Computed values

Formula; Symmetry; System; Functional; Remark; Result; measured
CuYMgP2; P3m1; -; PBEsol; -; "G_Hill 49.21 GPa; Young's modulus E in the Hill approximation 122.7 GPa; elastic stiffness coefficient c11 175.8 GPa; elastic stiffness coefficient c12 51.26 GPa; elastic stiffness coefficient c13 52.18 GPa; elastic stiffness coefficient c33 95.17 GPa"; -
FeB-type manganese monoboride; Pnma; +2% equibiaxial strain in (100); PET-OMat-S (machine-learned potential); without LO-TO splitting; highest phonon wavenumber at q = 0 (without LO–TO splitting) 717 1/cm; -
wolframite-type indium vanadate; -; -; PBEsol; -; lowest zone-center optical phonon frequency (negative if imaginary) 89.07 1/cm; -
HfSeH2; R3m; -0.75% biaxial strain in the (0001) plane; DD-r2SCANH; -; computed band-gap energy 1.1 eV; -
ordered PdGe0.5Si0.5; P4mm; -; mBEEF; -; atomic volume 15 A^3/atom; -
Sc2ZrN3; Immm; -; r2SCAN+SOC; -; density of states within about 0.2 eV of the Fermi energy 0.187 states/eV per atom; -
MgTe; F-43m; -1.2% uniaxial strain along [110]; LDA; -; computed direct band gap 2.367 eV; unstrained MgTe (F-43m): band gap = 3.6 eV
B3NP2; Imm2; under uniaxial strain of +3.6% in the [001] direction; PET-OMAD-S (machine-learned potential); -; "mean κ_lat (T = 300 K) 120.4 W/m-K; mean phonon thermal conductivity κ_ph at 300 K, excluding phonon-isotope scattering 125.9 W/m-K"; -
Ir2TaZr; Pm; -; PBEsol; -; computed band-gap energy 0.0 eV; -
ordered InSb0.5As0.5; P3m1; -; GAM; -; atomic volume 35 A^3/atom; -
2H beta-gallium(II) selenide; -; -; CAM-B3LYP; -; computed band-gap energy 4.4 eV; band gap = 2.0 eV
Ti2CdC; R3m; -; PBEsol; -; K_0 125 GPa; -
chlorine; Cmce; -; HISS; -; computed direct band gap 5.180 eV; -
AlAgRbF6; C2; -; r2SCAN; -; atomic volume 17 A^3/atom; -
Al3Cu2Ru; P4/mmm; -; HSE06; -; density of states within about 0.2 eV of the Fermi energy 0.140 states/eV per atom; -
MgSrTe2; R-3m; -; PBEsol; -; elastic Debye temperature θ_D 228.7 K; -
SnCu2SiS4; I-42m; -; HSE06; -; "computed direct band gap 1.955 eV; hole conductivity effective mass (directional harmonic mean) 0.434 mₑ"; -
MoWNbTa; F-43m; -; AM05; -; E_f -0.1 eV atom⁻¹; -
Cu3Au-type SnNi3; -; -; vdW-DF-cx; without LO-TO splitting; highest phonon wavenumber at q = 0 (without LO–TO splitting) 262 1/cm; -
ScLa2Si2; Immm; -; PET-OMAD-S (machine-learned potential); -; "G_Hill 40.95 GPa; Young's modulus E in the Hill approximation 101.1 GPa; Poisson's ratio (Voigt–Reuss–Hill average) 0.234; polycrystalline longitudinal elastic wave velocity v_l 4.821 km/s; v_t (polycrystal) 2.840 km/s; elastic Debye temperature θ_D 321.4 K"; -
CuLi4NBrCl; Imm2; +1% equibiaxial strain in (010); DSH; -; computed direct band gap 3.962 eV; -
AlB; R-3m; -; HSE03; -; computed band-gap energy 0.0 eV; -
Cd2MgTe3; Cmc2_1; under uniaxial strain of -2.25% in the [001] direction; TM; -; "strain energy 2.624 meV/atom; applied uniaxial stress (σ > 0 for tension) -1.012 GPa"; -
Cs2SrZn2Se2S2; C2/m; -; HSE06; doubtful: it includes the strain energy of another functional's geometry; energy relative to the composition-weighted average of Cs2SrZn2Se4 and Cs2SrZn2S4 in their C2/m forms -5.725 meV/atom; -
Au3Pt2; R-3m; +2% equibiaxial strain in (0001); HSE06; -; atomic volume 17 A^3/atom; -
PbAgCsF6; P312; -; HSE06; -; atomic volume 23 A^3/atom; -
Mg3Nb2O8; C2/m; -; HISS; -; K_0 121 GPa; -
alpha-vanadia; -; -1.5% equibiaxial strain in (100); r2SCAN; -; "strain energy 2.154 meV/atom; mean biaxial stress (tension positive) -1.876 GPa"; -
Zn2K3CsSe4; Cm; -; r2SCAN+rVV10+SOC; -; atomic volume 30 A^3/atom; -
ordered Cd0.5Mg0.5Te; Pmm2; -; MACE-MPA-0 (machine-learned potential); -; atomic volume 36 A^3/atom; -
Y3LaSb2Se2; Pm; -; PBEsol; -; E_f -1.6 eV atom⁻¹; -
Hf2Mo2SSe5Te2; Pm; -; r2SCAN+SOC; doubtful: it includes the strain energy of another functional's geometry; energy relative to the composition-weighted average of Mo4SSe5Te2 and Hf4SSe5Te2 in their Pm forms 87.23 meV/atom; -